Computed values

MgAg₂GeTe₄ (I4̄2m), cell parameters taken from K₂MgGeTe₄ by r2SCAN meta-GGA (remark: without LO-TO splitting) => highest-frequency Γ mode without LO–TO splitting 239 cm^-1
cubic OsBaO₃, external pressure of 16 GPa by HSE06 hybrid DFT (remark: without LO-TO splitting) => highest-frequency Γ mode without LO–TO splitting 698 cm^-1
AlPt₃ (Pm3̄m), under biaxial strain of -1.6% in the (110) plane by MEAM (force field) (remark: without LO-TO splitting) => highest-frequency Γ mode without LO–TO splitting 386 cm^-1
CaHfIr2Al (I-4m2) by HSE12s (remark: without LO-TO splitting) => highest-frequency Γ mode without LO–TO splitting 313 cm^-1
VTiSi₂ (Pmc2₁) by GGA-PBEsol (remark: without LO-TO splitting) => highest-frequency Γ mode without LO–TO splitting 488 cm^-1
CdLi₂SiSe₂STe (Cm), under biaxial strain of +1.6% in the (001) plane by GGA-PBEsol (remark: without LO-TO splitting) => highest-frequency Γ mode without LO–TO splitting 481 cm^-1
hexagonal diamond Si (P6₃/mmc), under biaxial strain of -0.75% in the (0001) plane by SCC-DFTB (tight binding) (remark: without LO-TO splitting) => highest-frequency Γ mode without LO–TO splitting 512 cm^-1 [lab value: unstrained Si (4-layer polytype, P63/mmc): highest zone-centre phonon = 516 cm⁻¹ (powder, Raman at room temperature)]
Ag₄HfMg (Cmmm) by optB88-vdW (remark: without LO-TO splitting) => highest-frequency Γ mode without LO–TO splitting 240 cm^-1
WC-type MoN, +3.6% shear deformation between [112̄0] and [0001] by GGA-PBEsol (remark: without LO-TO splitting) => highest-frequency Γ mode without LO–TO splitting 558 cm^-1
Zn₅CdS₄Se₂ (P3m1), +3.38% shear deformation between [112̄0] and [11̄00] by HSE06 hybrid DFT (remark: without LO-TO splitting) => highest-frequency Γ mode without LO–TO splitting 333 cm^-1
NaZnAsO4 (I-4), +1% uniaxial strain along [100] by GGA-PBEsol (remark: without LO-TO splitting) => highest-frequency Γ mode without LO–TO splitting 807 cm^-1
PbSe₂ (P4₂/mnm) by PET-OMat-S (machine-learned potential) (remark: without LO-TO splitting) => highest-frequency Γ mode without LO–TO splitting 156 cm^-1